First-principles data

ZrSeTe, free-standing 2D crystal, +1% biaxial strain in its plane | LDA (remark: doubtful) | DOS within ~0.2 eV of E_F 0.223 states/eV per atom
NiMnBa₂O₆ in P4/mmm, -0.5% uniaxial strain along [110] | GGA-PBEsol | DOS within ~0.2 eV of E_F 0.974 states/eV per atom | spin polarization P close to the Fermi level 3.21 % | largest local spin magnetic moment μ_spin 2.312 μ_B
RhIrAl2 in P4/mmm | GGA-PBEsol | DOS within ~0.2 eV of E_F 0.278 states/eV per atom | average v_F 4.475 10⁵ m/s
WNbSSe₃ in P3m1 | LDA | DOS within ~0.2 eV of E_F 0.459 states/eV per atom
Ga₃N₂As in P3m1, -1% biaxial strain in the (0001) plane | LDA | DOS within ~0.2 eV of E_F 0.124 states/eV per atom
LaGdV2O6 in P4/mmm | PBE+U (remark: not the ground state; doubtful) | DOS within ~0.2 eV of E_F 0.660 states/eV per atom | spin polarization P close to the Fermi level 56.15 %
AuCu3-type Sn₃Y in Pm-3m | GGA-PBEsol (remark: doubtful) | DOS within ~0.2 eV of E_F 0.485 states/eV per atom
1T-titanium ditelluride in P-3m1, on the lattice of HfTe2 | PBE+D3(BJ) | DOS within ~0.2 eV of E_F 0.487 states/eV per atom | average v_F 3.564 10⁵ m/s | Drude ħω_p (rms average over x, y and z) 2.623 eV | in-plane Drude plasma frequency 2.834 eV | free-carrier plasma energy in the c direction 2.138 eV | bulk resistivity × MFP, directional mean 30.65 10⁻¹⁶ Ω m²
MgCu₃PdV₃ in P4mm | GGA-PBEsol (remark: doubtful: the average over energy may be far from the value at the Fermi level itself, and can even change the other way) | DOS within ~0.2 eV of E_F 0.606 states/eV per atom
BiNbI in P3m1 | PBE+D3(BJ) | DOS within ~0.2 eV of E_F 1.054 states/eV per atom | average v_F 2.797 10⁵ m/s
ordered Hf₀.₈Zr₀.₂N in R-3m, at 15 GPa | r²SCAN | DOS within ~0.2 eV of E_F 0.301 states/eV per atom
Al₂Ca in P6/mmm, started as P6/mmm | GGA-PBEsol | DOS within ~0.2 eV of E_F 0.459 states/eV per atom | average v_F 7.299 10⁵ m/s
ordered InSbSe₀.₅Te₂.₅ in Cm | PBE+D3(BJ) (remark: doubtful) | DOS within ~0.2 eV of E_F 0.235 states/eV per atom
cubic zirconium carbide | RPBE+SOC | DOS within ~0.2 eV of E_F 0.151 states/eV per atom | average v_F 5.374 10⁵ m/s
PbCa₃ in Pm-3m, -0.8% uniaxial strain along [001] | GGA-PBE (remark: doubtful) | DOS within ~0.2 eV of E_F 0.297 states/eV per atom
tantalum arsenide in P6₃/mmc | r²SCAN | DOS within ~0.2 eV of E_F 0.321 states/eV per atom | average v_F 3.525 10⁵ m/s | shear modulus (VRH average) 104.1 GPa | Young's modulus (Voigt–Reuss–Hill average) 262.2 GPa | energy relative to the I41md phase 104.9 meV per atom | Poisson's ratio (Hill) 0.259
dinickel phosphide in Fm-3m | r²SCAN | DOS within ~0.2 eV of E_F 0.772 states/eV per atom | average v_F 4.782 10⁵ m/s
Ti in Im-3m | LDA | DOS within ~0.2 eV of E_F 2.304 states/eV per atom | average v_F 2.980 10⁵ m/s
ScSrB₄C₄ in P4/m, -1% uniaxial strain along [110] | GGA-PBEsol | DOS within ~0.2 eV of E_F 0.122 states/eV per atom | strain energy 1.396 meV per atom | uniaxial stress (tension positive) -4.334 GPa
Co₃Mn in Pm-3m, on the lattice of IrCo3 | LDA (remark: doubtful) | DOS within ~0.2 eV of E_F 1.451 states/eV per atom | average v_F 2.560 10⁵ m/s | spin polarization P close to the Fermi level 35.10 % | largest local spin magnetic moment μ_spin 2.254 μ_B; vs observed: unstrained Co0.75Mn0.25 (alloy, Fm-3m): ordered moment = 0.6 μB (for Co, average moment)
ordered CdSe₀.₂Te₀.₈ in I4/mmm | revTPSS | DOS within ~0.2 eV of E_F 0.404 states/eV per atom
Co₃Ni₃W₂ in Amm2, on the lattice of W2Rh3Co3 | GGA-PBEsol | DOS within ~0.2 eV of E_F 0.897 states/eV per atom | spin polarization P close to the Fermi level 4.95 % | largest local spin magnetic moment μ_spin 0.189 μ_B
MoVN₂ in Pmm2 | GGA-PBE | DOS within ~0.2 eV of E_F 0.495 states/eV per atom | average v_F 3.751 10⁵ m/s
GeSi₂ in I4/mmm | LDA | DOS within ~0.2 eV of E_F 0.444 states/eV per atom
BiCuF₄ in Cmmm, at 12 GPa | GGA-PBEsol (remark: doubtful) | DOS within ~0.2 eV of E_F 0.329 states/eV per atom
Al₂NiRu in P4/mmm, -1.5% uniaxial strain along [100], other dimensions held | WC | DOS within ~0.2 eV of E_F 0.356 states/eV per atom | average v_F 5.276 10⁵ m/s | strain energy 2.693 meV per atom | uniaxial stress (tension positive) -4.795 GPa
SbNiS3 in C2/m, at 4.5 GPa | optB86b-vdW | DOS within ~0.2 eV of E_F 0.454 states/eV per atom
ordered PbTe₀.₅S₀.₅ in Fmmm, at 4 GPa | optB86b-vdW | DOS within ~0.2 eV of E_F 0.312 states/eV per atom
CrTaV₂C₄ in C2/m, on the lattice of V2TaMoC4 | revPBE | DOS within ~0.2 eV of E_F 0.418 states/eV per atom | spin polarization P close to the Fermi level -19.18 % | largest local spin magnetic moment μ_spin 1.909 μ_B
TiRuSr₂O₆ in P4/mmm, at 8 GPa | vdW-DF-cx | DOS within ~0.2 eV of E_F 0.357 states/eV per atom
CoPdGeSi in Pm | r²SCAN | DOS within ~0.2 eV of E_F 0.291 states/eV per atom
In₄PO₄Cl in C2/m | LDA | DOS within ~0.2 eV of E_F 0.298 states/eV per atom